PET-OMAD-S (machine-learned potential) run on Li4HCl3 (Pm-3m) finished: GH = 23.98 GPa, E_Hill = 58.56 GPa, maximum zone-centre vibrational frequency of the computational cell = 537.4 1/cm, isotropic Poisson ratio (VRH) = 0.221, longitudinal wave speed cL in a polycrystal = 5.991 km/s, transverse wave speed cT in a polycrystalline solid = 3.584 km/s
DFT (PBEsol) run on RbO (P63/mmc) finished: D_calc = 4.106 g cm⁻³, average nearest-neighbor distance ⟨dNN⟩ = 2.201 Å, unit-cell parameter a = 4.529 Å, c lattice constant = 9.240 Å, mean Rb-site bond distance (CN = 6) = 2.881 Å; vs observed: RbO (Immm): density 3.65 g/cm³ (273 K)
PET-OMat-S (machine-learned potential) run on Pb2SnS2Se (I4/mmm), (001)-plane biaxial strain: -0.75% finished: strain energy = 1.264 meV atom⁻¹, mean biaxial stress (tension positive) = -1.007 GPa
DFT (PBEsol) run on A-type La2O3, ε_[0001] = -2.4%, uniaxial (remark: doubtful) finished: mh* (harmonic average over directions) = 1.720 m_e
DFT (r2SCAN) run on B2 IrAl, pressure: 2 GPa (remark: doubtful) finished: near-Fermi-level density of states (DOS, window half-width ≈ 0.2 eV) = 0.201 states/eV per atom
WC run on HfNiGe (F-43m), (001)-plane biaxial strain: -3.6% finished: calculated minimum direct band gap = 0.994 eV
r2SCAN+rVV10 run on chalcopyrite AgGaTe2 finished: calculated band gap Eg = 0.72 eV; vs observed: band gap 1.31 eV (chalcopyrite, 300 K, direct)
PBE0@PBE run on ordered Mg0.5Zn0.5Se (P63mc) finished: calculated band gap Eg = 3.39 eV
AM05 run on beta1-Cu3Al (Fm-3m) finished: atomic volume = 12.0 Å³ per atom
PBE0 run on 3C-SiC, under +5.4% shear between [001] and [110] finished: calculated minimum direct band gap = 6.049 eV; vs observed: unstrained SiC (3C, F-43m): smallest direct gap 6.0 eV (298 K)
PET-OMAD-S (machine-learned potential) run on kotulskite (PdTe) (P63/mmc) finished: minimum optical phonon frequency ω_min at the Γ point (imaginary modes negative) = 83.59 1/cm
DFT (PBEsol) run on AlNbC2 (P-6m2) finished: minimum optical phonon frequency ω_min at the Γ point (imaginary modes negative) = 236.1 1/cm
DFT (PBEsol) run on layered hexagonal ScN finished: D_calc = 3.729 g cm⁻³, average nearest-neighbor distance ⟨dNN⟩ = 2.131 Å, mean interatomic distance between scandium and its 4 nearest neighbouring atoms = 2.155 Å; vs observed: ScN (cubic, Fm-3m): density 4.21 g/cm³ (theoretical (fully dense) density)
PBE0 run on Si2N2O (Cmc21) finished: calculated minimum direct band gap = 7.280 eV
RPBE run on BeZnS2 (P-4m2) finished: electron band mass = 0.30 m_e
DFT (r2SCAN) run on HfSiC2 (R3m), (0001)-plane biaxial strain: -1.2% finished: unit-cell parameter a = 3.260 Å, c lattice constant = 16.78 Å, D_calc = 7.442 g cm⁻³, average nearest-neighbor distance ⟨dNN⟩ = 1.958 Å, minimum first-shell distance around Hf = 2.087 Å, longest Hf–neighbour distance in the first coordination sphere = 2.219 Å
HSE06@PBE run on GaBAsSb (R3m), (0001)-plane biaxial strain: +1.6% finished: calculated band gap Eg = 1.25 eV
DFT (r2SCAN) run on ZrTiN2 (P4/mmm), 1 + 1 superlattice finished: ρλ figure of merit for c-axis transport = 6.341 10⁻¹⁶ Ω m²
DFT (PBEsol) run on AuGa2 (Fm-3m), ε_[001] = +3%, uniaxial finished: near-Fermi-level density of states (DOS, window half-width ≈ 0.2 eV) = 0.310 states/eV per atom, mean carrier speed at the Fermi energy = 11.04 10⁵ m/s, polarization-averaged intraband plasma energy = 7.665 eV, in-plane Drude plasma frequency = 7.521 eV, Drude plasma energy ħω_p along the c axis = 7.947 eV, direction-averaged resistivity scaling figure of merit (ρ0λ) = 10.19 10⁻¹⁶ Ω m²
DFT (PBEsol) run on breithauptite (NiSb) (P63/mmc), ε_[0001] = -3%, uniaxial finished: ρλ perpendicular to the c-axis = 8.273 10⁻¹⁶ Ω m², ρλ figure of merit for c-axis transport = 10.73 10⁻¹⁶ Ω m², strain energy = 7.459 meV atom⁻¹, axial stress under uniaxial loading (tensile positive) = -4.731 GPa
DFT (PBEsol) run on ordered Sc0.5In0.5N (R3m) finished: bulk modulus = 142 GPa
DFT (PBEsol) run on wurtzite ZnS (P63mc), ε_[0001] = +1.6%, uniaxial finished: mean transverse strain ε_trans = -0.384 %
DFT (PBEsol) run on chalcopyrite CuGaTe2 (I-42d) finished: GH = 26.59 GPa, E_Hill = 68.86 GPa, elastic constant C11 = 79.16 GPa, elastic constant C12 = 44.83 GPa, elastic constant C13 = 44.45 GPa; vs observed: Young's modulus 60.4 GPa (chalcopyrite, ultrasound)
PET-OMAD-S (machine-learned potential) run on MgO finished: atomic volume = 9.4 Å³ per atom; vs observed: volume 9.44 Å³/atom (diffraction)
PET-OMAD-S (machine-learned potential) run on AlWCN (P3m1) finished: GH = 51.49 GPa, E_Hill = 143.1 GPa, elastic constant C11 = 311.5 GPa, elastic constant C12 = 176.4 GPa, elastic constant C13 = 144.8 GPa, elastic constant C33 = 403.6 GPa
DFT (PBEsol) run on silver subfluoride (Ag2F) (P-3m1), ε_[1-100] = +1%, uniaxial finished: resistivity ρ at 300 K = 14.4 μΩ·cm; vs observed: unstrained Ag2F (P-3m1): resistivity 90.9 μΩ cm (in the basal plane, 295 K, conductivity, along metallic layers)
DFT (PBE) run on Pb3NBi (Pm-3m) finished: atomic volume = 26.8 Å³ per atom
DFT (LDA) run on MgCaO2 (R-3m) finished: atomic volume = 11.0 Å³ per atom
DFT (PBE) run on Ge2Si (I41/amd), +3% biaxial strain in the (001) plane, other dimensions held (remark: doubtful: the gap is so narrow that the bands may be crossed or inverted) finished: calculated minimum direct band gap = 0.076 eV
TASK run on rock-salt BaSe (Fm-3m) finished: mh* (harmonic average over directions) = 0.566 m_e
DFT (PBE) run on antiperovskite Ca3NSb finished: ΔHf = -1.11 eV per atom
AM05 run on half-Heusler TiCoSb, pressure: 2 GPa (remark: doubtful: the differences between the cells may be largely numerical noise or rounding; without LO-TO splitting) finished: highest optical phonon frequency at Γ = 264 1/cm; vs observed: TiCoSb (half-Heusler, F-43m) at ambient pressure: highest zone-centre phonon 264 cm⁻¹ (300 K, Raman spectroscopy)